Calculated properties

## SrNi2Ge2 [I4/mmm], +2% uniaxial strain along [001]
PET-OMat-S (machine-learned potential) results
volume: 18.2 Å³ per atom

## ordered SnS1.5Se0.5 [P-3m1, no. 164], on the lattice of Mo2S3Se
r2SCAN+D3(BJ) results
electronic DOS in a window of about ±0.4 eV centered on the Fermi energy: 0.340 states/eV per atom

## MgZnGe2O6 [R3, no. 146], -2.4% uniaxial strain along [11-20]
PBEsol results
computed lowest direct bandgap: 3.066 eV

## wurtzite CdS [P63mc, no. 186]
WC results
remark: without LO-TO splitting
top zone-centre optical mode: 297 cm⁻¹
expt.: CdS (F-43m): highest zone-centre phonon 246 cm⁻¹ (film, 4.1 nm, 100 K, in situ resonant Raman)